1. YbCuAs2 in P4/nmm: DFT-r2SCAN cell parameter along the c axis 9.744 Å [expt.: a = 3.841, c = 9.729 Å (ZrCuSi2 type, 20 K, neutron powder diffraction)]
2. 1T-platinum disulfide: r2SCAN+D3(BJ) (remark: doubtful: the k-mesh, or the interpolation on it, may be too coarse) cell parameter along the c axis 5.167 Å [expt.: a = 3.543, c = 5.039 Å (diffraction)]
3. scheelite-type lutetium orthovanadate, gold-on-vanadium substitution (Au_{V}), 1 of 4 replaced: DFT-HSE06 cell parameter along the c axis 10.88 Å, mean distance between the dopant and its 4 nearest neighbours 1.953 Å, relative variation of the volume per atom 0.715 %
4. Ag2MoTe4 in P-42m: r2SCAN+rVV10 (remark: doubtful: two programs disagree under rev-vdW-DF2) cell parameter along the c axis 5.990 Å, density 6.138 g/cm3
5. HfZrSSe3 in P3m1, antimony-on-sulfur substitution (SbS) (next to 3 Zr), 1 of 6 replaced: r2SCAN+D3(BJ) (remark: doubtful) cell parameter along the c axis 24.39 Å
6. La2Pt4Ga3Si in C222: DFT-r2SCAN cell parameter along the c axis 10.07 Å
7. Cu2CdSiTe4 in Fmm2: DFT-HSE06 cell parameter along the c axis 11.90 Å, density 5.719 g/cm3, avg. NN distance rNN 2.590 Å, average distance from Cu to its 4 nearest neighbors 2.594 Å [expt.: Cu2CdSiTe4 (stannite, I-42m): density 5.86 g/cm³ (300 K, X-ray)]
8. cristobalite-type germania in P4_12_12, hydrogen-on-oxygen substitution (HO), 1 of 16 replaced: DFT-PBEsol cell parameter along the c axis 7.222 Å, mean distance between the dopant and its 2 nearest neighbours 1.774 Å, relative variation of the volume per atom 2.605 %
9. cinnabar (mercury sulfide), vanadium-on-mercury substitution, 1 of 12 replaced: r2SCAN+rVV10 cell parameter along the c axis 9.583 Å, mean distance between the dopant and its 2 nearest neighbours 2.479 Å, relative variation of the volume per atom -3.676 %
10. infinite-layer CaCuO2, tantalum-on-calcium substitution (TaCa), 1 of 8 replaced: DFT-r2SCAN cell parameter along the c axis 3.175 Å, relative variation of the volume per atom 1.556 %
11. YbAu2 in I4/mmm: DFT-r2SCAN (remark: doubtful) cell parameter along the c axis 9.061 Å, avg. NN distance rNN 3.011 Å, minimum interatomic distance 3.004 Å [expt.: a = 3.633, c = 8.883 Å (diffraction)]
12. hexagonal gallium(II) sulfide, zirconium-on-gallium substitution (ZrGa), 1 of 16 replaced: r2SCAN+D3(BJ) (remark: doubtful) cell parameter along the c axis 15.59 Å
13. Pd9GaSn2 in P4/mmm, Zn substituting for Pd (site 4 of 4), 2.78% Zn: DFT-r2SCAN cell parameter along the c axis 11.90 Å, mean distance between the dopant and its 12 nearest neighbours 2.760 Å, relative variation of the volume per atom 0.155 %
14. Ba2CuGa3Ge4 in C222, Si substituting for Ga (4-fold site), 1 in 9: DFT-r2SCAN cell parameter along the c axis 10.12 Å, mean distance between the dopant and its 4 nearest neighbours 2.592 Å, relative variation of the volume per atom -0.087 %
15. CsYSnCl6 in P312, selenium-on-chlorine substitution (SeCl), x_Se = 16.7%: DFT-r2SCAN cell parameter along the c axis 7.771 Å, mean distance between the dopant and its 2 nearest neighbours 2.685 Å, relative variation of the volume per atom -3.025 %
16. graphite (carbon) in P6_3/mmc, cobalt on a lattice site (CoC) (site 1 of 2), x_Co = 6.25%: rev-vdW-DF2 (remark: doubtful) cell parameter along the c axis 6.690 Å
17. paramelaconite (Cu4O3), arsenic-on-oxygen substitution (AsO) (site 2 of 2), x_As = 8.33%: DFT-PBEsol cell parameter along the c axis 9.766 Å, mean distance between the dopant and its 4 nearest neighbours 2.249 Å, relative variation of the volume per atom 3.960 %
18. PbAl2SnO6 in Amm2: DFT-PBEsol (remark: doubtful) cell parameter along the c axis 8.866 Å
19. sodium hydrogen difluoride in R-3m, lead-on-sodium substitution (PbNa), 1 of 8 replaced: DFT-r2SCAN cell parameter along the c axis 13.31 Å, mean distance between the dopant and its 6 nearest neighbours 2.609 Å, relative variation of the volume per atom 9.053 %
20. Pb3O4 in P42/mbc, Br substituting for O (site 1 of 2), 1 in 16: DFT-r2SCAN cell parameter along the c axis 6.740 Å, mean distance between the dopant and its 3 nearest neighbours 2.914 Å, relative variation of the volume per atom 4.875 %
21. AgNCO in R-3, cobalt-on-silver substitution (CoAg), x_Co = 16.7%: DFT-HSE06 cell parameter along the c axis 5.653 Å, mean distance between the dopant and its 2 nearest neighbours 1.987 Å, relative variation of the volume per atom -4.711 %
22. La2Pd4Sn3Ge in C222, magnesium-on-tin substitution (MgSn) (4-fold site), 1 of 9 replaced: DFT-r2SCAN cell parameter along the c axis 10.55 Å, mean distance between the dopant and its 4 nearest neighbours 2.583 Å, relative variation of the volume per atom -0.777 %
23. HgIn4Sb4Se in Cm: DFT-PBEsol cell parameter along the c axis 18.64 Å, density 6.049 g/cm3, avg. NN distance rNN 2.756 Å, average distance from Hg to its 4 nearest neighbors 2.779 Å
24. TaP in I41md, Te substituting for P, 1 in 18: DFT-r2SCAN (remark: doubtful: the k-mesh, or the interpolation on it, may be too coarse) cell parameter along the c axis 11.48 Å